* SrHg (space group #221): PBE+D3 bulk elastic modulus 30 GPa
* PdNi3Ag2Sn2 (space group Pm): SevenNet-0 (machine-learned potential) bulk elastic modulus 121 GPa
* MnFe₂Ni₃ (space group #12): MEAM (force field) bulk elastic modulus 174 GPa
* ScN (scandium nitride) (space group #225), on the lattice of InN: r²SCAN bulk elastic modulus 137 GPa [observed: ScN (Fm-3m): bulk modulus = 221 GPa (powder, synchrotron XRD in a diamond anvil cell to 53.9 GPa)]
* BeZnSeTe (space group #156): optB88-vdW bulk elastic modulus 57 GPa
* MgZn₅S₆ (space group #146): SevenNet-0 (machine-learned potential) bulk elastic modulus 67 GPa
* In₃AlGa₂P₆ (space group #157): r²SCAN bulk elastic modulus 76 GPa
* IrCo₂ (space group #71): PET-OMat-S (machine-learned potential) bulk elastic modulus 100 GPa
* ZnSiN₂ (zinc silicon nitride) (space group #160): PBE+D3(BJ) bulk elastic modulus 180 GPa
* omega-phase titanium: GFN1-xTB (tight binding) bulk elastic modulus 145 GPa [observed: bulk modulus = 107 GPa (equation of state from high pressure-temperature diffraction)]
* Sr₂AsH (space group #123): GGA-PBE bulk elastic modulus 36 GPa
* cubic CsPbF3 (space group Pm-3m): MACE-MPA-0 (machine-learned potential) bulk elastic modulus 38 GPa